Computed values

DFT (LDA) run on Ag2HgGeTeS3 in P1 finished: effective mass of electrons = 0.08 m_e
GFN1-xTB (tight binding) run on monoclinic Ge7Si2C3 in Cm, neutral vacancy on the germanium sublattice (V_Ge) (site 1 of 7), 36 atoms per supercell finished: electronic density of states near the Fermi level (within about 0.4 eV) = 0.184 states/eV per atom
DFT-r2SCAN run on AlTa2C MAX phase in P6_3/mmc, substitutional scandium on the tantalum site (Sc_Ta), 1 out of 16 finished: lattice constant a = 3.084 angstrom, c-axis length = 13.96 angstrom, average bond length at the dopant site (3 nearest neighbors) = 2.236 angstrom, relative variation of the volume per atom = 0.693 %
DFT-PBEsol run on monoclinic PdRb2Cl4F2 in C2/m, substitutional barium on the rubidium site (Ba_Rb), 1 out of 8 (remark: doubtful: the moment doesn't fit the electron count, so bands are partly filled on this k-mesh) finished: net spin magnetization integrated over the cell = 0.555 μB, maximum local spin moment = 0.066 μB
N12 run on orthorhombic Zn3LaSi in Fmm2 finished: electronic density of states near the Fermi level (within about 0.4 eV) = 0.297 states/eV per atom
SOGGA run on trigonal cobalt(II) fluorosulfate (CoS2O6F2) in P-3, ultrathin sheet, thickness of 2 layers finished: valence band maximum below the vacuum level = 5.83 eV
rev-vdW-DF2 run on IrGeSe in P21, (100) surface, 11.2 Å film (remark: doubtful: it includes the strain energy of another functional's geometry) finished: surface energy γ = 1.10 J/m²
DFT (LDA) run on trigonal Zn3MgS3Se in P3m1, (11-20) surface plane, slab thickness = 9.7 Å finished: valence band maximum below the vacuum level = 6.15 eV
DFT-HSE06 run on monoclinic AlGa5N2As4 in Cm, substitutional tellurium on the arsenic site (Te_As) (site 4 of 4), 1 out of 12 finished: electronic density of states near the Fermi level (within about 0.4 eV) = 0.089 states/eV per atom
HISS run on NH4At in P-43m finished: calculated smallest valence-to-conduction band gap at the same k-point = 3.906 eV
DFT-r2SCAN run on ScPtNiSn in F-43m, Zr substituting for Sc, 1 in 8 (remark: doubtful: it includes the strain energy of another functional's geometry) finished: substitutional energy = 0.35 eV
HSE06+D3(BJ) run on Hf2Zr2TaS10 in P-3m1, neutral S vacancy (site 1 of 5), 45-atom cell finished: electronic density of states near the Fermi level (within about 0.4 eV) = 0.276 states/eV per atom
DFT-PBEsol run on Fe3Ge in Pm-3m, Re substituting for Fe, 4.17% Re finished: lattice constant a = 3.606 angstrom, average bond length at the dopant site (12 nearest neighbors) = 2.589 angstrom, relative variation of the volume per atom = 1.913 %
r2SCAN+SOC run on Ruddlesden-Popper distrontium titanate finished: atomic volume = 13.6 Å³/atom; vs lab value: volume = 13.58 Å³/atom (diffraction)
DFT-HSE06 run on ZnC4H4O4 in C2 finished: calculated largest spacing between adjacent energy levels near the Fermi level = 6.973 eV, calculated occupied-unoccupied gap = 6.973 eV
BEEF-vdW run on monoclinic SnGe4Si in Pm finished: electronic density of states near the Fermi level (within about 0.4 eV) = 0.060 states/eV per atom
MACE-MPA-0 (machine-learned potential) run on monoclinic AlCo3Fe2 in P2/m finished: atomic volume = 11.7 Å³/atom
MACE-MPA-0 (machine-learned potential) run on monoclinic Zn7HgS7Te in Pm finished: heat of formation = -0.66 eV/atom
DFT-r2SCAN run on zircon-type lutetium vanadate, substitutional titanium on the lutetium site (Ti_Lu), 1 out of 6 finished: lattice constant a = 6.969 angstrom, c-axis length = 6.169 angstrom, average bond length at the dopant site (8 nearest neighbors) = 2.227 angstrom, relative variation of the volume per atom = -2.078 %
mBJ run on monoclinic AsOF in P2_1/c, substitutional phosphorus on the oxygen site (P_O), 12.5% P-doped (remark: doubtful) finished: calculated largest spacing between adjacent energy levels near the Fermi level = 3.271 eV
PET-OMat-S (machine-learned potential) run on Pd3Ni in I4/mmm, Mn substituting for Ni, 1 in 8 finished: substitutional energy = -1.01 eV
DFT-PBEsol run on rhombohedral Cu2Co3 in R-3m finished: atomic volume = 10.8 Å³/atom
DFT-PBEsol run on IrBiO4 in P21/c (remark: without LO-TO splitting) finished: highest phonon wavenumber at q = 0 (without LO–TO splitting) = 699 cm-1
GW (G0W0 from r2SCAN) run on monoclinic Ge3Si11 in Cm, neutral silicon-on-germanium antisite defect (Si_Ge) (site 3 of 3), 28 atoms per supercell finished: calculated largest spacing between adjacent energy levels near the Fermi level = 1.102 eV, calculated occupied-unoccupied gap = 1.102 eV
PET-OMat-S (machine-learned potential) run on monoclinic Fe4Si5Ge3 in C2 finished: Voigt–Reuss–Hill shear modulus = 60.12 GPa, Hill Young's modulus EH = 155.3 GPa, highest Γ-point phonon frequency of the simulation cell = 462.6 cm-1, E_mix (ref. FeGe2 and FeSi2, both P42/mnm) = 17.41 meV/atom, VRH Poisson's ratio = 0.292, polycrystalline P-wave velocity = 6.309 km/s
optPBE-vdW run on Co11NiZn4C2 in I4mm (remark: doubtful: it includes the strain energy of another functional's geometry) finished: heat of formation = 0.03 eV/atom
optB86b-vdW run on IrPt2AgO6 in R3 finished: atomic volume = 11.9 Å³/atom
DFT-HSE06 run on tetragonal AuZr2Ge2 in P4/mbm, substitutional scandium on the zirconium site (Sc_Zr), 1 out of 12 finished: electronic density of states near the Fermi level (within about 0.4 eV) = 0.292 states/eV per atom
PET-OMAD-S (machine-learned potential) run on tetragonal AlCuRh2 in P4/mmm, neutral copper-on-rhodium antisite defect (Cu_Rh), 32 atoms per supercell, pure elements as reference finished: defect formation enthalpy ΔHf = 0.30 eV
DFT-PBEsol run on triclinic Ge7Si7C2 in P1, substitutional indium on the silicon site (In_Si) (site 2 of 7), 1 out of 14 (remark: doubtful) finished: substitutional energy = 1.11 eV
DFT-HSE06 run on rhombohedral AcOH in R-3m, (10-10) surface plane, slab thickness = 6.0 Å finished: calculated smallest valence-to-conduction band gap at the same k-point = 2.505 eV
DFT-PBEsol run on orthorhombic VNbTa2O10 in Amm2, neutral vacancy on the oxygen sublattice (v_O) (site 2 of 6), 28 atoms per supercell finished: net spin magnetization integrated over the cell = 2 μB, maximum local spin moment = 0.960 μB